Simulation summary

When AgTaZr (P4/nmm) is calculated with PET-OMat-S (machine-learned potential), the elastic constant C44 is 59.98 GPa, the Poisson's ratio (Hill average) is 0.320, the longitudinal speed of sound in a polycrystal is 4.148 km/s, the transverse speed of sound in a polycrystal is 2.133 km/s and the elastic Debye temperature is 264.3 K. When HfSc₂Ge₂ (P4/mbm) is calculated with PET-OMAD-S (machine-learned potential), the elastic constant C44 is 73.41 GPa, the Poisson's ratio (Hill average) is 0.233, the longitudinal speed of sound in a polycrystal is 4.943 km/s, the transverse speed of sound in a polycrystal is 2.915 km/s and the elastic Debye temperature is 360.1 K. When Cu₄FeS₄ (I-42m) is calculated with MACE-MPA-0 (machine-learned potential), the elastic constant C44 is 44.19 GPa, the Poisson's ratio (Hill average) is 0.265, the longitudinal speed of sound in a polycrystal is 4.844 km/s, the transverse speed of sound in a polycrystal is 2.740 km/s and the elastic Debye temperature is 354.7 K. When ZnPt₅Rh₄ (P4/mmm) is calculated with MACE-MPA-0 (machine-learned potential), the elastic constant C44 is 109.8 GPa, the Poisson's ratio (Hill average) is 0.330, the longitudinal speed of sound in a polycrystal is 4.652 km/s, the transverse speed of sound in a polycrystal is 2.344 km/s and the elastic Debye temperature is 318.6 K. When stannite-type InZn₂CuS₄ is calculated with PET-OMat-S (machine-learned potential), the elastic constant C44 is 42.54 GPa, the Poisson's ratio (Hill average) is 0.307, the longitudinal speed of sound in a polycrystal is 4.975 km/s, the transverse speed of sound in a polycrystal is 2.625 km/s and the elastic Debye temperature is 317.0 K. Experimentally, InZn2CuS4 (sphalerite, cation-disordered, F-43m) has a Debye temperature of 296 K (ceramic, calorimetric, heat capacity). We ran MACE-MPA-0 (machine-learned potential) on TiHf₂La₄O₁₂ (R-3) and found that its elastic constant C44 is 76.82 GPa, its highest zone-centre vibration of the computed cell is 701.6 cm⁻¹, its energy of mixing from La4Ti3O12 and La4Hf3O12 in the R-3 structure is 13.21 meV/atom, its Poisson's ratio (Hill average) is 0.294, its longitudinal speed of sound in a polycrystal is 5.775 km/s and its transverse speed of sound in a polycrystal is 3.121 km/s. When Rh₂HfLa (P4/mmm) is calculated with PET-MAD-S 1.6 (machine-learned potential), the elastic constant C44 is 15.46 GPa, the Poisson's ratio (Hill average) is 0.405, the longitudinal speed of sound in a polycrystal is 3.849 km/s, the transverse speed of sound in a polycrystal is 1.539 km/s and the elastic Debye temperature is 192.5 K. When MnMoSc₂ (P4mm) is calculated with PET-OMat-S (machine-learned potential), the elastic constant C44 is 46.66 GPa, the Poisson's ratio (Hill average) is 0.262, the longitudinal speed of sound in a polycrystal is 5.140 km/s, the transverse speed of sound in a polycrystal is 2.920 km/s and the elastic Debye temperature is 367.2 K. We ran PET-OMAD-S+D3(BJ) (machine-learned potential) on Al₂AgLiS₄ (I-4) and found that its elastic constant C44 is 28.07 GPa, its Poisson's ratio (Hill average) is 0.351, its longitudinal speed of sound in a polycrystal is 5.308 km/s, its transverse speed of sound in a polycrystal is 2.543 km/s and its elastic Debye temperature is 317.0 K. When SnAl₂MgAs₄ (I-42m) is calculated with SevenNet-l3i5+D3(BJ) (machine-learned potential), the elastic constant C44 is 23.23 GPa, the highest zone-centre vibration of the computed cell is 341.1 cm⁻¹, the Poisson's ratio (Hill average) is 0.361, the longitudinal speed of sound in a polycrystal is 4.622 km/s, the transverse speed of sound in a polycrystal is 2.155 km/s and the elastic Debye temperature is 246.8 K. We ran PET-OMat-S (machine-learned potential) on Au₄Li₃NaBr₈ (R-3m) and found that its elastic constant C44 is 2.64 GPa, its highest zone-centre vibration of the computed cell is 245.0 cm⁻¹, its energy of mixing from LiAuBr2 and NaAuBr2 in the R-3m structure is 5.613 meV/atom, its Poisson's ratio (Hill average) is 0.356, its longitudinal speed of sound in a polycrystal is 2.072 km/s and its transverse speed of sound in a polycrystal is 0.980 km/s. We ran HSE on cesium pentafluoroaluminate (P4/mmm) and found that its elastic constant C44 is 15.39 GPa, its Poisson's ratio (Hill average) is 0.261, its longitudinal speed of sound in a polycrystal is 3.490 km/s, its transverse speed of sound in a polycrystal is 1.984 km/s and its elastic Debye temperature is 237.2 K.